## scheelite-type ScVO4, -0.5% biaxial strain in the (001) plane
SevenNet-l3i5 (machine-learned potential) results
mean atomic volume: 10.8 Å³/atom
experimental value: unstrained ScVO4 (I41/amd): volume 11.72 Å³/atom (diffraction)

## Pd2PtSn4 (C2/m)
r2SCAN results
mean atomic volume: 21.3 Å³/atom

## TiSe2 (R-3m)
rev-vdW-DF2 results
mean atomic volume: 22.0 Å³/atom
experimental value: TiSe2 (P-3m1): volume 21.80 Å³/atom (diffraction)

## SrPdFeSb2 (F222)
PET-OMat-S (machine-learned potential) results
mean atomic volume: 23.5 Å³/atom

## Mg2Cd2ZnSe5 (Imm2)
PET-MAD-S 1.6 (machine-learned potential) results
mean atomic volume: 26.5 Å³/atom

## Hg2Cd3S4Te (R3m)
PBEsol results
mean atomic volume: 26.7 Å³/atom

## gamma-Si3N4 (Fd-3m), +3% biaxial strain in the (111) plane
r2SCAN results
mean atomic volume: 8.7 Å³/atom
experimental value: unstrained Si3N4 (P63/m): volume 10.39 Å³/atom (150 K, diffraction)

## La3Y2GaO9 (P3m1)
PBEsol results
mean atomic volume: 14.1 Å³/atom

## CsInHgSe2 (Cmme)
MACE-MPA-0 (machine-learned potential) results
mean atomic volume: 39.7 Å³/atom

## Fe2B (I4/mcm), at 4.5 GPa
PBEsol results
mean atomic volume: 8.5 Å³/atom
experimental value: Fe2B (I4/mcm) at ambient pressure: volume 9.24 Å³/atom (diffraction)

## Pt2NiGe (Fmmm)
r2SCAN results
mean atomic volume: 13.9 Å³/atom

## W6CoPtNi4 (Amm2)
HSE06 results
mean atomic volume: 13.3 Å³/atom

## ScCr2AlO6 (R3), -0.8% uniaxial strain along [0001]
rigid-ion Morse (force field) results
mean atomic volume: 9.9 Å³/atom

## Sr2TaNO3 (Immm), +3% biaxial strain in the (001) plane
PBEsol results
mean atomic volume: 15.1 Å³/atom

## TiTa2Nb4 (C2/m)
r2SCAN results
mean atomic volume: 17.9 Å³/atom

## Mg3Hg2S4Se (I-4m2)
HSE06 results
mean atomic volume: 24.6 Å³/atom

## LiAuH2 (R-3m)
r2SCAN results
mean atomic volume: 10.6 Å³/atom

## V2MoO8 (C2/m), at 4 GPa
HSE06 results
mean atomic volume: 12.1 Å³/atom
experimental value: V2MoO8 (Cmm2) at ambient pressure: volume 13.18 Å³/atom (diffraction)

## hexagonal close-packed Ru, -1.6% biaxial strain in the (0001) plane
GFN1-xTB (tight binding) results
mean atomic volume: 13.7 Å³/atom
experimental value: unstrained Ru (P63/mmc): volume 13.57 Å³/atom (diffraction)

## AgScS2 (P3m1)
r2SCAN+rVV10 results
mean atomic volume: 20.6 Å³/atom

## BaHgBi (P6_3/mmc)
WC results
mean atomic volume: 31.4 Å³/atom

## Ti2CN (P-3m1)
PBEsol results
mean atomic volume: 9.7 Å³/atom

## RbVBr6 (F-43m), +1.5% uniaxial strain along [001]
vdW-DF-cx results
mean atomic volume: 31.5 Å³/atom

## GaAl3P4 (Amm2)
r2SCAN results
mean atomic volume: 20.4 Å³/atom

## Sc4Sb2PSe (P4/mmm)
PBEsol results
mean atomic volume: 21.8 Å³/atom

## Al5Sb3Te3 (Pmm2), +1.5% biaxial strain in the (001) plane
PET-OMat-S+D3(BJ) (machine-learned potential) results
mean atomic volume: 30.7 Å³/atom

## W2MoS2Se2Te2 (P3m1), +1.5% biaxial strain in the (0001) plane
SevenNet-0+D3(BJ) (machine-learned potential) results
mean atomic volume: 21.3 Å³/atom

## 3R beta-CuCNS
MACE-MPA-0 (machine-learned potential) results
mean atomic volume: 17.9 Å³/atom
experimental value: CuCNS (Pbca): volume 16.53 Å³/atom (diffraction)

## GeSi5 (P3m1), -2.4% uniaxial strain along [11-20]
GFN1-xTB (tight binding) results
mean atomic volume: 22.1 Å³/atom

## NiAgSn8 (C222)
r2SCAN results
mean atomic volume: 24.3 Å³/atom

## Ti2MoGe2Si4 (C222), -1.5% biaxial strain in the (100) plane
PBEsol results
mean atomic volume: 13.8 Å³/atom

## Ni5In2Sn (I4/mmm)
PET-OMat-S (machine-learned potential) results
mean atomic volume: 14.3 Å³/atom